Simulation summary

Zn3GeO4 in R3m was studied in rev-vdW-DF2, where its volume per atom equals 12.5 Å^3/atom.
Ti5NbC3N3 in Cm (-2.4% uniaxial strain along [100]) was studied in DFT-r2SCAN, where its distance from carbon to the furthest atom in its first coordination sphere equals 2.172 Å and its average lateral strain equals 0.565 %.
Within DFT-PBE, gamma-TiCu in P4/nmm (-3% uniaxial strain along [001]) is found to have an electronic density of states near the Fermi level (within about 0.2 eV) of 0.594 states/eV per atom, an average Fermi velocity of 3.624 10⁵ m/s, an E_strain of 5.257 meV per atom and an applied uniaxial stress (σ > 0 for tension) of -3.811 GPa.
Within rev-vdW-DF2, Pb3P2As4I4 in P3m1 is found to have a volume per atom of 35.5 Å^3/atom.
Within GW (G0W0 from PBE), Sb2SSeTe in R3m (under biaxial strain of -2.25% in the (0001) plane, other dimensions fixed) (remark: doubtful: the step to a band edge, which was taken from another method's bands, may not hold here) is found to have a calculated bandgap of 0.23 eV.
Experiment gives Pd (Fm-3m) a band gap of 0 eV (a metal, no gap). Within DFT-PBE, palladium in Fd-3m is found to have a calculated bandgap of 0.00 eV.
Measurements on GaP (F-43m) find a hole mass of 0.5 m_e (mean value). Within DFT (LDA), gallium monophosphide is found to have a directional harmonic mean hole mass ⟨1/mh*⟩⁻¹ of 0.198 m₀.
Within DFT-r2SCAN, Ba3BPO3 in P6_3/mmc (under biaxial strain of -1% in the (0001) plane) (remark: without LO-TO splitting) is found to have an ω_max(Γ) of 1215 cm⁻¹.
When Ir2Th (Fd-3m) is measured, the formation enthalpy is -234 kJ/mol (high-temperature direct synthesis calorimetry). Within AM05, Ir2Th in Fd-3m is found to have a formation energy per atom of -0.80 eV atom⁻¹.
Within CHGNet 0.3.0 (machine-learned potential), Ti2MnFe in P4/mmm (remark: without LO-TO splitting) is found to have an ω_max(Γ) of 267 cm⁻¹.
Within DFT-PBE, AlAgK2Cl6 in Fm-3m (under biaxial strain of +1.6% in the (001) plane, other dimensions fixed) is found to have an E_strain of 2.437 meV per atom and a direction-averaged in-plane stress σip (positive for tension) of 0.876 GPa.
Zn2CdNiO4 in Amm2 was studied in WC (remark: doubtful: it includes the strain energy of another functional's geometry), where its formation energy per atom equals -1.12 eV atom⁻¹.
lead zirconate titanate 50/50 in Pmm2 was studied in DFT-r2SCAN, where its calculated bandgap equals 2.77 eV.
Within DFT-PBEsol, VFe2Al in Fm-3m is found to have a volume per atom of 11.2 Å^3/atom.
nickel tungsten oxide in P2/c (-2.4% strain applied along the [001] axis) was studied in DFT-r2SCAN, where its electron band mass equals 1.12 m₀.
Within DFT-HSE06, NiCuCl4 in Cmmm (remark: doubtful) is found to have a highest spin magnetic moment among all atomic sites of 1.593 μ_B.
A 2D sheet of NiCuO4 (in-plane εxx = εyy = +3%) was studied in DFT-PBEsol, where its magnetization M equals 0.14 Bohr magnetons per atom.
Experiment gives AlAs (F-43m) a volume of 22.67 Å³/atom (diffraction). wurtzite AlAs in P63mc was studied in DFT-PBEsol, where its volume per atom equals 22.9 Å^3/atom.
Within rev-vdW-DF2, MgPbS2 in R3m is found to have an electron band mass of 0.55 m₀.
Within DFT-PBEsol, Ge2ZrSnO6 in P4/mmm is found to have a calculated bandgap of 1.60 eV.
AlGaN2 in R-3m (under biaxial strain of +2% in the (0001) plane) was studied in PET-MAD-S 1.6 (machine-learned potential), where its E_strain equals 14.26 meV per atom and its direction-averaged in-plane stress σip (positive for tension) equals 12.61 GPa.
Zn2SSe in R3m was studied in DFT-PBE, where its calculated bandgap equals 1.30 eV.
When Mg0.5Zn0.5O (alloy) is measured, the band gap is 4.5 eV (film, metastable solid solution). ZnMgO2 in Ima2 (+1.5% strain applied along the [010] axis) was studied in DFT-PBEsol, where its calculated bandgap equals 1.71 eV.
Within r2SCAN+D3(BJ), Sn2SSe3 in P-3m1 (ordered P-3m1 structure with 12% unlike-atom pairs) is found to have a calculated bandgap of 0.81 eV.